First-principles data

compound	space group	case	functional	remark	ω_max(Γ) [cm⁻¹]	lab value
manganese iron germanide MnFeGe₂	P6/mmm	-	PET-OMat-S (machine-learned potential)	without LO-TO splitting	351	-
trigonal Te	P3₁21	-1.5% isotropic strain within the (10-10) plane	LDA	without LO-TO splitting	127	unstrained Te (P3221): highest zone-centre phonon 141 cm⁻¹ (Raman at room temperature)
gallium yttrium nitride Ga₂YN₃	Immm	-	r²SCAN	without LO-TO splitting	613	-
Zn₅SSe₂Te₂	R3m	-	PET-OMAD-S (machine-learned potential)	without LO-TO splitting	306	-
W-Mo-Ni-Ir compound WMoNi₅Ir	Amm2	-	PET-OMat-S (machine-learned potential)	without LO-TO splitting	255	-
Mg-W compound MgW	Cmmm	+1.5% isotropic strain within the (001) plane	PET-OMAD-S (machine-learned potential)	without LO-TO splitting	284	-
SnZnSSe	-	freestanding sheet, keeping the SnCdSSe lattice	GGA-PBEsol	without LO-TO splitting	291	-
indium gallium aluminum selenide In₂GaAlSe₆	Cm	-	MACE-MPA-0 (machine-learned potential)	without LO-TO splitting	250	-